DFT results

Compound & Space group & Case & Theory & Remark & Result & lab value \\
\hline
HfN$_{2}$W & C2/m & - & r2SCAN meta-GGA & doubtful: it includes the strain energy of another functional's geometry & energy of formation -0.96 eV/atom & - \\
3R-copper indium oxide & - & - & DFT (PBE) & - & mean electron mass 0.49 m_e & - \\
FeLiNbO$_{4}$ & Imma & - & DFT-LDA & - & longest distance from Li to its first shell of neighbours 1.981 Å & - \\
Mg$_{2}$O$_{6}$SiSn & R3 & - & SevenNet-0+D3(BJ) (machine-learned potential) & - & elastic constant C44 69.30 GPa; Poisson's ratio (Hill average) 0.282; longitudinal speed of sound in a polycrystal 7.605 km/s; transverse speed of sound in a polycrystal 4.188 km/s; elastic Debye temperature 642.4 K & - \\
Ba$_{3}$Ge$_{4}$O$_{14}$V$_{2}$ & C2 & - & PBE+U & - & energy of formation -2.62 eV/atom & - \\
jadeite (AlNaO$_{6}$Si$_{2}$) & C2/c & (001) plane strained biaxially by +1.5%, remaining dimensions unchanged & r2SCAN meta-GGA & - & mean distance to the nearest neighbour 1.724 Å; shortest distance from Si to its first shell of neighbours 1.604 Å; longest distance from Si to its first shell of neighbours 1.650 Å & - \\
Au$_{3}$Ni$_{3}$Sn$_{2}$ & R-3m & +1.5% (11-20) biaxial strain & DFT (PBEsol) & - & theoretical band gap 0.00 eV & - \\
NbO$_{4}$V & I-4m2 & - & AM05 & doubtful: it includes the strain energy of another functional's geometry & energy relative to the Cm structure 20.46 meV/atom & - \\
ordered InSe$_{0.75}$S$_{0.25}$ & Pm-3m & uniaxial [111] strain of -1.5% & PET-OMat-S (machine-learned potential) & without LO-TO splitting & top optical phonon 134 cm-1 & - \\
aluminum (Al) & - & - & r2SCAN meta-GGA & - & volume 15.9 Å³/atom & volume = 16.41 Å³/atom (diffraction) \\
cobalt(III) chloride (CoCl$_{3}$) & P3$_{2}$12 & in the unit cell of CrCl$_{3}$ & DFT-LDA & - & theoretical band gap 0.70 eV & - \\
Al$_{2}$LuO$_{6}$Sc & P4/mmm & - & SevenNet-0 (machine-learned potential) & - & energy of formation -3.03 eV/atom & - \\
GaInSeTe & P-6m2 & - & DFT-LDA & - & volume 28.7 Å³/atom & - \\
ordered Sn$_{0.5}$Si$_{0.5}$O$_{2}$ & Cmmm & sheared by +4.5% between the [001] and [010] axes & MACE-MPA-0 (machine-learned potential) & - & energy relative to the unstrained cell 5.469 meV/atom; shear stress 3.800 GPa & - \\
CdHg$_{3}$S$_{2}$Se$_{2}$ & P3m1 & - & PET-OMAD-S (machine-learned potential) & - & bulk modulus 54 GPa & - \\
PdPtSi$_{2}$ & Pmn2$_{1}$ & -1% (001) biaxial strain & DFT (PBE) & - & volume 15.1 Å³/atom & - \\
Cd5SeTe4 & C2/m & on the lattice of Sn5SeTe4 & DFT (PBE) & doubtful & density of states within about 0.2 eV of the Fermi level 0.216 states/eV per atom & - \\
L12 Fe$_{3}$Ni & - & uniaxial [001] strain of +0.5% & WC & - & net moment 1.43 μB/atom & - \\
BInMg$_{3}$ & Pm-3m & - & WC & - & density of states within about 0.2 eV of the Fermi level 0.420 states/eV per atom & - \\
ordered Ta$_{0.5}$Nb$_{0.5}$N & Pmm2 & - & DFT (PBE) & - & energy of formation -1.17 eV/atom & - \\
PtSi$_{2}$Ti & Pmn2$_{1}$ & +0.75% (001) biaxial strain & SevenNet-l3i5 (machine-learned potential) & - & energy relative to the unstrained cell 0.792 meV/atom; mean in-plane stress, positive in tension 1.120 GPa & - \\
Ba3Hf2SnO9 & P4/mmm & at 4 GPa & r2SCAN meta-GGA & - & theoretical smallest direct gap 3.885 eV & - \\
Al$_{2}$GaIn$_{2}$P$_{5}$ & Cm & (001) plane strained biaxially by -3%, remaining dimensions unchanged & DFT (PBE) & - & theoretical band gap 1.37 eV & - \\
nickel oxide (NiO) & - & atomically thin sheet, uniaxially strained in-plane by +1.6%, normal to a shortest lattice vector, remaining dimensions unchanged & DFT (PBE) & - & net moment 0.60 μB/atom & - \\
Al$_{3}$B$_{2}$GaP$_{6}$ & P31m & - & DFT-LDA & doubtful: it includes the strain energy of another functional's geometry & energy of formation -0.36 eV/atom & - \\
SnPb2Si3Ge6 & P31m & -1.6% biaxial strain in the (0001) plane & PET-OMat-S (machine-learned potential) & without LO-TO splitting & top optical phonon 344 cm-1 & - \\
wurtzite gallium phosphide & P6$_{3}$mc & - & DFT (PBEsol) & - & theoretical band gap 1.29 eV & GaP (P63mc): band gap = 2.19 eV (nanostructure, film, 10 K, photoluminescence excitation) \\
Hf6Ni7Ga16 & Fm-3m & - & DFT (PBE) & - & net moment 0.00 μB/atom & - \\
Sb$_{2}$V$_{3}$ & R-3m & -1% (0001) biaxial strain & DFT (PBE) & - & volume 17.8 Å³/atom & - \\
AgSbTi2O6 & R3 & -0.75% biaxial strain in the (0001) plane & MACE-MPA-0 (machine-learned potential) & - & energy relative to the unstrained cell 0.858 meV/atom; mean in-plane stress, positive in tension -1.271 GPa & - \\
pyrite-type platinum diantimonide & Pa-3 & - & PET-MAD-S 1.6 (machine-learned potential) & without LO-TO splitting & top optical phonon 197 cm-1 & highest zone-centre phonon = 202 cm⁻¹ (single crystal, 295 K, far-infrared reflectivity) \\
Cu$_{3}$Ni$_{3}$Sn$_{2}$ & Amm2 & - & optB88-vdW & - & density of states within about 0.2 eV of the Fermi level 0.514 states/eV per atom & - \\